DFT results

Q: What does GGA-PBEsol give for Zr4P (Pm-3m)?
A: The Hill-averaged Poisson ratio is 0.296, the polycrystalline longitudinal elastic wave velocity v$_{l}$ is 5.672 km/s, the polycrystalline transverse sound velocity is 3.051 km/s and the Θ$_{D}$ (elastic) is 356.8 K.

Q: What does r²SCAN give for LaCoAs (I41md)?
A: The Hill-averaged Poisson ratio is 0.334, the polycrystalline longitudinal elastic wave velocity v$_{l}$ is 4.648 km/s, the polycrystalline transverse sound velocity is 2.320 km/s and the Θ$_{D}$ (elastic) is 284.0 K.

Task: estimate the GGA-PBEsol result for ScP (Fm-3m) (on the lattice of GaP).
Answer: Hill-averaged Poisson ratio 0.279, polycrystalline longitudinal elastic wave velocity v$_{l}$ 8.076 km/s, polycrystalline transverse sound velocity 4.472 km/s and Θ$_{D}$ (elastic) 583.2 K

Q: What does GGA-PBEsol give for Ca3ZnO (Pm-3m)?
A: The Hill-averaged Poisson ratio is 0.224, the polycrystalline longitudinal elastic wave velocity v$_{l}$ is 5.603 km/s, the polycrystalline transverse sound velocity is 3.340 km/s and the Θ$_{D}$ (elastic) is 395.0 K.

Q: What does HSE give for NbAgCu$_{4}$ (#216)?
A: The Hill-averaged Poisson ratio is 0.301, the polycrystalline longitudinal elastic wave velocity v$_{l}$ is 5.093 km/s, the polycrystalline transverse sound velocity is 2.718 km/s and the Θ$_{D}$ (elastic) is 379.0 K.

Task: estimate the r²SCAN result for NbPd$_{7}$ (#225) (at 3 GPa).
Answer: Hill-averaged Poisson ratio 0.337, polycrystalline longitudinal elastic wave velocity v$_{l}$ 5.277 km/s, polycrystalline transverse sound velocity 2.619 km/s and Θ$_{D}$ (elastic) 355.3 K

Task: estimate the N12 result for Cs$_{2}$SeI$_{6}$ (#225).
Answer: Hill-averaged Poisson ratio 0.250, polycrystalline longitudinal elastic wave velocity v$_{l}$ 1.689 km/s, polycrystalline transverse sound velocity 0.975 km/s and Θ$_{D}$ (elastic) 91.07 K

Task: estimate the GGA-PBEsol result for Ti$_{4}$CuTe$_{8}$ (#216).
Answer: Hill-averaged Poisson ratio 0.332, polycrystalline longitudinal elastic wave velocity v$_{l}$ 3.509 km/s, polycrystalline transverse sound velocity 1.760 km/s and Θ$_{D}$ (elastic) 199.3 K

Q: What does GGA-PBEsol give for Gd$_{3}$Al$_{5}$O$_{12}$ garnet (lattice fixed to that of Gd$_{3}$Ga$_{5}$O$_{12}$)?
A: The Hill-averaged Poisson ratio is 0.221, the polycrystalline longitudinal elastic wave velocity v$_{l}$ is 6.679 km/s, the polycrystalline transverse sound velocity is 3.999 km/s and the Θ$_{D}$ (elastic) is 579.2 K.

Q: What does r²SCAN give for Zr6CuSn (Pm-3)?
A: The Hill-averaged Poisson ratio is 0.271, the polycrystalline longitudinal elastic wave velocity v$_{l}$ is 5.021 km/s, the polycrystalline transverse sound velocity is 2.816 km/s and the Θ$_{D}$ (elastic) is 337.0 K.

Q: What does GGA-PBEsol give for Sr2MoCdO6 (Fm-3m)?
A: The Hill-averaged Poisson ratio is 0.385, the polycrystalline longitudinal elastic wave velocity v$_{l}$ is 5.589 km/s, the polycrystalline transverse sound velocity is 2.414 km/s and the Θ$_{D}$ (elastic) is 339.4 K.

Q: What does r²SCAN give for WMn$_{4}$Al (#216) (remark: doubtful)?
A: The Hill-averaged Poisson ratio is 0.364, the polycrystalline longitudinal elastic wave velocity v$_{l}$ is 5.700 km/s, the polycrystalline transverse sound velocity is 2.635 km/s and the Θ$_{D}$ (elastic) is 382.2 K.

Task: estimate the HISS result for Ca$_{6}$Sc$_{2}$O (#225).
Answer: Hill-averaged Poisson ratio 0.315

Q: What does GGA-PBEsol give for Sc$_{2}$MnCuC (#123) (remark: not the ground state)?
A: The Hill-averaged Poisson ratio is 0.243, the polycrystalline longitudinal elastic wave velocity v$_{l}$ is 6.384 km/s, the polycrystalline transverse sound velocity is 3.717 km/s and the Θ$_{D}$ (elastic) is 502.1 K.

Q: What does HSE give for ZrIr$_{3}$Ga$_{2}$ (#123) (at 5 GPa)?
A: The Hill-averaged Poisson ratio is 0.315, the polycrystalline longitudinal elastic wave velocity v$_{l}$ is 5.205 km/s, the polycrystalline transverse sound velocity is 2.705 km/s and the Θ$_{D}$ (elastic) is 368.3 K.

Task: estimate the GGA-PBEsol result for Sr$_{3}$CdO$_{4}$ (#221).
Answer: Hill-averaged Poisson ratio 0.254, polycrystalline longitudinal elastic wave velocity v$_{l}$ 5.606 km/s, polycrystalline transverse sound velocity 3.221 km/s and Θ$_{D}$ (elastic) 423.1 K

Q: What does HISS give for cubic Laves phase LaAl2 (Fd-3m)?
A: The Hill-averaged Poisson ratio is 0.207, the polycrystalline longitudinal elastic wave velocity v$_{l}$ is 5.454 km/s, the polycrystalline transverse sound velocity is 3.313 km/s and the Θ$_{D}$ (elastic) is 385.9 K.
When it is measured, the Debye temperature is 352 K (calorimetric, low-temperature heat capacity).

Q: What does GGA-PBEsol give for CaLa$_{2}$O$_{4}$ (#227)?
A: The Hill-averaged Poisson ratio is 0.335, the polycrystalline longitudinal elastic wave velocity v$_{l}$ is 5.396 km/s, the polycrystalline transverse sound velocity is 2.686 km/s and the Θ$_{D}$ (elastic) is 341.0 K.

Task: estimate the GGA-PBEsol result for VSi4 (Im-3m).
Answer: Hill-averaged Poisson ratio 0.258, polycrystalline longitudinal elastic wave velocity v$_{l}$ 7.988 km/s, polycrystalline transverse sound velocity 4.564 km/s and Θ$_{D}$ (elastic) 600.1 K

Task: estimate the GGA-PBEsol result for GaP (Pa-3).
Answer: Hill-averaged Poisson ratio 0.213, Vickers hardness (empirical model) 8.731 GPa, polycrystalline longitudinal elastic wave velocity v$_{l}$ 5.900 km/s, polycrystalline transverse sound velocity 3.563 km/s and Θ$_{D}$ (elastic) 444.6 K
In the lab, GaP (F-43m) shows a longitudinal speed of sound of 6.33 km/s and a transverse speed of sound of 3.75 km/s. In the lab, GaP (sphalerite, F-43m) shows a Vickers hardness of 940 kgf/mm², or 9.22 GPa (50 g load, square pyramid) and a Debye temperature of 446 K. In the lab, GaP (zincblende, F-43m) shows a Poisson's ratio of 0.307.

Task: estimate the GGA-PBEsol result for VRuCoNi (#47) (lattice fixed to that of VRuCoPt).
Answer: Hill-averaged Poisson ratio 0.238, polycrystalline longitudinal elastic wave velocity v$_{l}$ 5.656 km/s, polycrystalline transverse sound velocity 3.316 km/s and Θ$_{D}$ (elastic) 469.5 K

Q: What does GGA-PBEsol give for Sr$_{6}$Al$_{2}$O (#225)?
A: The Hill-averaged Poisson ratio is 0.337.

Task: estimate the GGA-PBEsol result for LiRu3C (Pm-3m) (on the lattice of LiFe3C).
Answer: Hill-averaged Poisson ratio 0.334, polycrystalline longitudinal elastic wave velocity v$_{l}$ 8.493 km/s, polycrystalline transverse sound velocity 4.236 km/s and Θ$_{D}$ (elastic) 648.0 K

Q: What does PBEsol+U give for WCs2Br6 (Fm-3m, cubic)?
A: The Hill-averaged Poisson ratio is 0.273, the polycrystalline longitudinal elastic wave velocity v$_{l}$ is 2.016 km/s, the polycrystalline transverse sound velocity is 1.127 km/s and the Θ$_{D}$ (elastic) is 116.9 K.